Simulation summary

Calculations on cubic disodium sulfide with RPBE yield a G (polycrystalline average) of 17.1 GPa, a polycrystalline elastic modulus E of 41.8 GPa, a ν (polycrystalline) of 0.225, a single-crystal elastic constant C11 of 50.1 GPa, a single-crystal elastic constant C12 of 13.0 GPa and a single-crystal elastic constant C13 of 13.0 GPa. In experiments on it, the C11 is 81.4 GPa (antifluorite) and the C12 is 33.4 GPa (antifluorite).

With r2SCAN+D4, we obtain for diopside (CaMgSi2O6) (space group C2/c) a G (polycrystalline average) of 75.6 GPa, a polycrystalline elastic modulus E of 187 GPa, a ν (polycrystalline) of 0.238, a single-crystal elastic constant C11 of 221 GPa, a single-crystal elastic constant C12 of 77.9 GPa and a single-crystal elastic constant C13 of 61.5 GPa. In experiments on CaMgSi2O6 (C2/c), the shear modulus is 67 GPa (pyroxene, 300 K), the Young's modulus is 170 GPa (diopside, sintered bioceramic) and the Poisson's ratio is 0.25 (diopside, isotropic Voigt-Reuss-Hill average from single-crystal elastic constants).

Calculations on cobalt triantimonide skutterudite with PBE+U yield a G (polycrystalline average) of 57.1 GPa, a polycrystalline elastic modulus E of 139 GPa, a ν (polycrystalline) of 0.221, a single-crystal elastic constant C11 of 179 GPa, a single-crystal elastic constant C12 of 35.4 GPa and a single-crystal elastic constant C13 of 35.4 GPa. Experiment gives it a shear modulus of 57 GPa (skutterudite, 298 K, 95% dense), a Young's modulus of 148 GPa (ultrasound and nanoindentation) and a Poisson's ratio of 0.2 (skutterudite, 298 K, 99% dense).

Calculations on eulytine (bismuth orthosilicate) with r2SCAN meta-GGA yield a G (polycrystalline average) of 55.7 GPa, a polycrystalline elastic modulus E of 130 GPa, a ν (polycrystalline) of 0.168, a single-crystal elastic constant C11 of 144 GPa, a single-crystal elastic constant C12 of 26.0 GPa and a single-crystal elastic constant C13 of 26.0 GPa.

Calculations on Li₂B₄O₇ (dilithium tetraborate) (space group I4₁cd, tetragonal) with HSEsol yield a G (polycrystalline average) of 45.2 GPa, a polycrystalline elastic modulus E of 98.2 GPa, a ν (polycrystalline) of 0.0869, a single-crystal elastic constant C11 of 131 GPa, a single-crystal elastic constant C12 of 0.0 GPa and a single-crystal elastic constant C13 of 23.1 GPa. Experiment gives Li2B4O7 (I41cd) a C11 of 130.9 GPa (tetragonal), a C12 of 0.5 GPa (single crystal) and a C13 of 29.7 GPa (single crystal, 298 K).

Calculations on Cr2GaC (space group P63/mmc) with optB88-vdW yield a G (polycrystalline average) of 110 GPa, a polycrystalline elastic modulus E of 271 GPa, a ν (polycrystalline) of 0.228, a single-crystal elastic constant C11 of 301 GPa, a single-crystal elastic constant C12 of 78.8 GPa and a single-crystal elastic constant C13 of 109 GPa.

Calculations on AlB2-type zirconium boride with revTPSS yield a G (polycrystalline average) of 246 GPa, a polycrystalline elastic modulus E of 557 GPa, a ν (polycrystalline) of 0.130, a single-crystal elastic constant C11 of 587 GPa, a single-crystal elastic constant C12 of 54.7 GPa and a single-crystal elastic constant C13 of 130 GPa. In experiments on it, the shear modulus is 225 GPa (298 K, common value for TiB2, ZrB2 and HfB2), the Young's modulus is 524 GPa (ceramic, 298 K, extrapolated to zero porosity), the Poisson's ratio is 0.144 (298 K), the C11 is 567.8 GPa (single crystal, 300 K), the C12 is 56.9 GPa (single crystal, 300 K) and the C13 is 121 GPa (hexagonal).

With vdW-DF2, we obtain for CaZn₂ (space group Imma, orthorhombic) a G (polycrystalline average) of 15.1 GPa, a polycrystalline elastic modulus E of 39.6 GPa, a ν (polycrystalline) of 0.310, a single-crystal elastic constant C11 of 62.9 GPa, a single-crystal elastic constant C12 of 33.4 GPa and a single-crystal elastic constant C13 of 24.0 GPa.

Calculations on orthorhombic CsPbBr3 (space group Pnma) with r2SCAN0 yield a G (polycrystalline average) of 7.19 GPa, a polycrystalline elastic modulus E of 19.2 GPa, a ν (polycrystalline) of 0.334, a single-crystal elastic constant C11 of 29.9 GPa, a single-crystal elastic constant C12 of 12.1 GPa and a single-crystal elastic constant C13 of 17.9 GPa. Experiment gives CsPbBr3 (Pnma) a Young's modulus of 15.8 GPa.

Calculations on thenardite-type cadmium orthosilicate with DFT-LDA yield a G (polycrystalline average) of 44.9 GPa, a polycrystalline elastic modulus E of 122 GPa, a ν (polycrystalline) of 0.355, a single-crystal elastic constant C11 of 207 GPa, a single-crystal elastic constant C12 of 80.7 GPa and a single-crystal elastic constant C13 of 149 GPa.

Calculations on wurtzite zinc(II) sulfide with PBE0 yield a G (polycrystalline average) of 34.4 GPa, a polycrystalline elastic modulus E of 89.6 GPa, a ν (polycrystalline) of 0.303, a single-crystal elastic constant C11 of 124 GPa, a single-crystal elastic constant C12 of 56.4 GPa and a single-crystal elastic constant C13 of 44.1 GPa. In experiments on it, the shear modulus is 33.3 GPa (single crystal), the Young's modulus is 87.3 GPa (single crystal), the Poisson's ratio is 0.31 (single crystal), the C11 is 122 GPa (single crystal, ultrasonic), the C12 is 66.3 GPa and the C13 is 50.9 GPa.

Calculations on alpha-AlBO₄Pb with RPBE yield a G (polycrystalline average) of 40.7 GPa, a polycrystalline elastic modulus E of 101 GPa, a ν (polycrystalline) of 0.236, a single-crystal elastic constant C11 of 62.4 GPa, a single-crystal elastic constant C12 of 26.5 GPa and a single-crystal elastic constant C13 of 59.0 GPa.

Calculations on tetragonal thallium indium selenide with optB86b-vdW yield a G (polycrystalline average) of 15.0 GPa, a polycrystalline elastic modulus E of 38.5 GPa, a ν (polycrystalline) of 0.283, a single-crystal elastic constant C11 of 45.8 GPa, a single-crystal elastic constant C12 of 18.2 GPa and a single-crystal elastic constant C13 of 16.9 GPa. When TlInSe2 (I4/mcm) is measured, the C11 is 42.11 GPa (single crystal, ultrasonic pulse-echo overlap), the C12 is 12.59 GPa (single crystal, ultrasonic pulse-echo overlap) and the C13 is 8.93 GPa (single crystal, ultrasonic pulse-echo overlap).

Calculations on o-C₃Fe₇ (space group Pnma, orthorhombic) with DFT-LDA yield a G (polycrystalline average) of 110 GPa, a polycrystalline elastic modulus E of 292 GPa, a ν (polycrystalline) of 0.332, a single-crystal elastic constant C11 of 389 GPa, a single-crystal elastic constant C12 of 198 GPa and a single-crystal elastic constant C13 of 222 GPa.

Calculations on chalcopyrite CuAlS2 (space group I-42d) with r2SCANh yield a G (polycrystalline average) of 38.1 GPa, a polycrystalline elastic modulus E of 99.8 GPa, a ν (polycrystalline) of 0.309, a single-crystal elastic constant C11 of 117 GPa, a single-crystal elastic constant C12 of 68.8 GPa and a single-crystal elastic constant C13 of 73.0 GPa.

Calculations on LiF (space group Fm-3m) with r2SCAN meta-GGA yield a G (polycrystalline average) of 59.6 GPa, a polycrystalline elastic modulus E of 145 GPa, a ν (polycrystalline) of 0.212, a single-crystal elastic constant C11 of 147 GPa, a single-crystal elastic constant C33 of 147 GPa and a single-crystal elastic constant C44 of 69.6 GPa. When it is measured, the shear modulus is 48 GPa (cubic, polycrystal, 293 K, isotropic average from single-crystal data), the Young's modulus is 91 GPa, the Poisson's ratio is 0.215 (298 K, adiabatic, Hill average of single-crystal elastic constants, ultrasonic), the C11 is 114.4 GPa (298 K, ultrasonic pulse superposition) and the C44 is 63.64 GPa (NaCl type, single crystal, 298 K).